Computed values

GGA-PBEsol run on InGaO3 in R3c, (11-20) slab, 7.9 Å film finished: ⟨d_NN⟩ = 1.939 Å, slab thickness between the outermost nuclei = 6.938 Å, shortest interatomic distance = 1.857 Å
HSE06@PBE run on zincblende ZnS, (110) slab, 9.5 Å film finished: E_vac − E_CBM = 3.29 eV; vs experimental value: electron affinity 3.8 eV ((110) face, photoemission ionisation energy minus band gap)
GGA-PBE run on ordered Si0.5Ge0.5O2 in C222_1 finished: calculated bandgap = 4.22 eV
GGA-PBEsol run on TiTaNb2C4 in P4mm, point defect V_Ti (q = 0), 32-atom cell, from the pure elements finished: formation enthalpy = 6.40 eV
r2SCAN+D3(BJ)-ATM run on SnGe4Si in P3m1, (11-20) surface, 6.2 Å film, hydrogen-capped finished: E_vac − E_CBM = 3.17 eV
PBE+D3(BJ) run on ordered CdIn1.5Ga0.5O4 in R-3m, point defect Ga_In (q = 0), 28-atom cell, from the pure elements (remark: doubtful: it includes the strain energy of another functional's geometry) finished: formation enthalpy = -0.82 eV
PBE+D3(BJ) run on GaAlO3 in R3c, (11-20) surface, 7.3 Å film finished: calculated bandgap = 2.26 eV; vs experimental value: GaAlO3 (alloy, R-3c): band gap 6.45 eV (film, XPS energy-loss onset)
GGA-PBEsol run on 4H-SiC, point defect C_i (q = 0), 72-atom cell, Si-rich (remark: doubtful) finished: formation enthalpy = 7.17 eV
vdW-DF-cx run on ordered TiGa0.5Al0.5 in Pmmm, (110) slab, 11.6 Å film (remark: doubtful: it includes the strain energy of another functional's geometry) finished: specific surface energy = 1.99 J/m2
GGA-PBEsol run on δ′-NbN in P6_3/mmc, (10-10) slab, 5.1 Å film finished: DOS within ~0.2 eV of E_F = 0.766 states/eV per atom
GGA-PBE run on ordered In0.25Ga0.25Al0.5N in P3m1, (11-20) slab, 6.5 Å film finished: specific surface energy = 1.51 J/m2
SevenNet-l3i5 (machine-learned potential) run on ordered InAs0.8Sb0.2 in Cm, point defect O_i (q = 0), 30-atom cell, from the pure elements finished: formation enthalpy = -0.64 eV
LDA run on MoAsF in R3m, nanosheet, 1 layer (remark: doubtful) finished: E_vac − E_CBM = 4.82 eV
MACE-MPA-0 (machine-learned potential) run on CoNiAl5 in Cm, (010) slab, 5.6 Å film finished: specific surface energy = 1.18 J/m2
GGA-PBE run on SrZn2Sb2 in P-3m1, point defect Au_Zn, 1 in 12 finished: energy of substitution = 0.14 eV
GGA-PBE run on MoFePtNi in P4mm finished: average volume per atom = 13.6 Å^3/atom